In the lab, SnS (Pnma) shows a volume of 24.54 Å³/atom (diffraction). Calculations on tin monosulfide (SnS) [Pmn2$_{1}$] with HSE06+D3 yield a V/N of 24.7 Å^3/atom.